orthorhombic InLa2Si2 (Immm, #71) / DFT (LDA) / mean atomic volume: 23.9 Å^3/atom
Ge5Se4Te (I4/mmm) / DFT-r2SCAN / mean atomic volume: 23.2 Å^3/atom
orthorhombic Sc2Se2Te (Immm, #71), P = 4 GPa / MACE-MPA-0+D3(BJ) (machine-learned potential) / mean atomic volume: 23.4 Å^3/atom
rhombohedral HSe2Ta (R3m, #160) / r2SCAN+D3(BJ) / mean atomic volume: 16.9 Å^3/atom
Pt3P2 (P-4m2) / DFT-r2SCAN / mean atomic volume: 15.7 Å^3/atom
rhombohedral ordered Mg0.5Zn0.5Se (R-3m, #166) / SevenNet-l3i5 (machine-learned potential) / mean atomic volume: 20.2 Å^3/atom
cubic BaMgNa2 (Fm-3m, #225) / DFT-r2SCAN / mean atomic volume: 38.0 Å^3/atom
Pb4SSe2Te (P4mm) / DFT-PBEsol / mean atomic volume: 29.3 Å^3/atom
orthorhombic BaBr2O4 (Ccce, #68) / DFT-PBEsol / mean atomic volume: 18.9 Å^3/atom
YVO4 (I41/amd), -1.5% biaxial strain in the (001) plane / PBEsol+U / mean atomic volume: 13.0 Å^3/atom [expt.: unstrained YVO4 (I41/amd): volume 13.28 Å³/atom (diffraction)]
rock-salt ZnS (Fm-3m) / DFT-r2SCAN / mean atomic volume: 16.2 Å^3/atom [expt.: ZnS (P63mc): volume 19.81 Å³/atom (diffraction)]
orthorhombic AgInSb (Ima2, #46) / r2SCAN-L / mean atomic volume: 24.2 Å^3/atom
CsYMgSe3 (Cmcm) / vdW-DF3-opt2 / mean atomic volume: 30.7 Å^3/atom
AgBiW2O8 (P-1) / HSEsol / mean atomic volume: 13.3 Å^3/atom
orthorhombic BaBiPZn2 (F222, #22) / DFT-PBEsol / mean atomic volume: 23.6 Å^3/atom
cubic Fe2LiSi (Fm-3m, #225) / DFT-PBEsol / mean atomic volume: 10.3 Å^3/atom
In3Al2GaSb6 (C2/m) / PET-OMat-S (machine-learned potential) / mean atomic volume: 26.6 Å^3/atom
Ba2ScHfO6 (Fm-3m) / DFT-r2SCAN / mean atomic volume: 14.6 Å^3/atom
monoclinic Ge3PTa4 (C2, #5) / DFT-r2SCAN / mean atomic volume: 17.2 Å^3/atom
rhombohedral Fe3Pt (R-3m, #166) / HSE12s / mean atomic volume: 13.9 Å^3/atom [expt.: Fe3Pt (Pm-3m): volume 12.97 Å³/atom (diffraction)]
α′-Ag3In, uniaxial strain ∥ [111]: -1% / HISS (remark: doubtful: the k-mesh, or the interpolation on it, may be too coarse) / mean atomic volume: 18.5 Å^3/atom [expt.: unstrained Ag3In (Pm-3m): volume 17.79 Å³/atom (diffraction)]
trigonal CNNb2Ta2 (P3m1, #156), ε_biax = -1% in the (0001) plane / DFT-PBEsol / mean atomic volume: 13.3 Å^3/atom
tetragonal Br4Cu2Zn (P-42m, #111) / GFN1-xTB (tight binding) / mean atomic volume: 27.0 Å^3/atom
ZrTiAg (I4mm), -2% uniaxial strain along [100] / DFT-r2SCAN / mean atomic volume: 19.0 Å^3/atom